Simulation summary

formula, space group, system, functional, remark, result, expt.
NbPdNO, "P4/nmm, #129", -, PBEsol, -, volume 10.6 Å³/atom, -
MgZn3SeTe3, "P3m1, #156", on the lattice of MgCd3SeTe3, PBEsol, -, elastic constant C13 7.98 GPa; elastic constant C33 55.36 GPa; elastic constant C44 15.14 GPa; Poisson's ratio (Hill average) 0.207; longitudinal speed of sound in a polycrystal 3.130 km/s; transverse speed of sound in a polycrystal 1.903 km/s, -
HfTa2TiO8, "P2/m, #10", -, PBEsol, doubtful, energy of formation -3.04 eV/atom, -
HfZrGe2As2, "P4mm, #99", -, PBEsol, -, density of states within about 0.2 eV of the Fermi level 0.341 states/eV per atom, -
MnNi2, "Immm, #71", -, PBEsol, not the ground state, density of states within about 0.2 eV of the Fermi level 1.669 states/eV per atom; mean Fermi velocity 2.103 10⁵ m/s; spin polarisation near the Fermi level 44.95 %; largest spin moment on one atom 1.825 μB, -
SmScSi, I4/mmm, -, SevenNet-l3i5 (machine-learned potential), -, volume 23.8 Å³/atom, volume 23.48 Å³/atom (diffraction)
CsKBa2Sb2, P-6m2, -, r²SCAN+SOC, -, computed band gap 0.76 eV, -
In5AlN4Sb2, "Pmm2, #25", -, PBEsol, -, volume 19.3 Å³/atom, -
SrNiBr6, R-3, -, MS0, -, volume 29.9 Å³/atom, -
Rb2CuRhF6, "Fm-3m, #225", -, HSE06, -, density 4.964 g/cm³; mean distance to the nearest neighbour 2.220 Å; lattice constant a 8.453 Å; mean distance from the Cu site to its 6 nearest neighbours 2.228 Å, -
Nb3Ru3Ge2Si, "P31m, #157", -, PET-OMat-S (machine-learned potential), -, shear modulus (Hill average) 82.92 GPa; Young's modulus (Hill average) 217.8 GPa; elastic constant C11 325.5 GPa; elastic constant C12 152.0 GPa; elastic constant C13 143.0 GPa; elastic constant C33 242.9 GPa, -
Sr3Fe2O4I2, "I4/mmm, #139", -, HSEsol, -, largest spin moment on one atom 3.690 μB, -
cubic CaVO3, -, -, optB88-vdW, -, net moment 0.07 μB/atom, -
CaSnC2O6, R-3, -, LDA, -, lowest optical phonon at the zone centre (negative if imaginary) -38.53 cm⁻¹, -
Cu3AuS2, "R32, #155", -, MACE-MPA-0 (machine-learned potential), -, lowest optical phonon at the zone centre (negative if imaginary) 32.26 cm⁻¹, -
ilmenite-type ZnGeO3, R-3, "-2.25% biaxial strain in the (11-20) plane, other dimensions held", rigid-ion Morse (force field), -, "energy relative to the unstrained cell 14.86 meV/atom; mean in-plane stress, positive in tension -11.62 GPa", -